LiScPb$_{2}$O$_{6}$ [R3], neutral Li vacancy, 40-atom cell by r²SCAN → net magnetic moment of the simulation cell (spin only) 1 μB, maximum spin magnetic moment on a single atom 0.196 μB
In4GaP3Sb2 [I-4m2], neutral Sb vacancy, 30-atom cell, from the pure elements by SOGGA (remark: doubtful: it includes the strain energy of another functional's geometry) → formation enthalpy 1.68 eV
Zr$_{3}$PdHg$_{4}$ [I4/mmm] by rSCAN (remark: doubtful: it includes the strain energy of another functional's geometry) → mixing energy relative to ZrHg and PdHg in the P4/mmm structure 49.89 meV/atom
TiNb$_{2}$Sb [P4$_{2}$/mmc], Sn incorporated on the Sb sublattice, 1 in 8 by GGA-PBEsol → average DOS within approximately ±0.4 eV of the Fermi level 1.107 states/eV per atom
Sc$_{2}$BiTe [R$\bar{3}$m], (11$\bar{2}$0) facet, 6.2 Å film by HSE06 → computed band gap E$_{g}$ 0.00 eV
Zn$_{2}$VO$_{4}$ [Fd$\bar{3}$m] by MACE-MPA-0 (machine-learned potential) → Hill-averaged shear modulus G$_{H}$ 45.29 GPa, modulus of elasticity (Hill average) 123.7 GPa, stiffness matrix element C11 193.0 GPa, stiffness matrix element C12 134.3 GPa, stiffness matrix element C44 60.57 GPa, largest normal-mode wavenumber at the simulation cell's Brillouin-zone center 693.4 1/cm
alpha-magnesium sesquicarbide by SCAN (remark: doubtful: it includes the strain energy of another functional's geometry) → ΔE$_{f}$ 0.01 eV/atom [lab value: formation enthalpy 79.5 kJ/mol, or 0.1648 eV/atom (quoted from the NIST-JANAF tables)]
CaZn$_{3}$Ga [I4mm], Li incorporated on the Ga sublattice, 1 in 5 by r²SCAN → average DOS within approximately ±0.4 eV of the Fermi level 0.406 states/eV per atom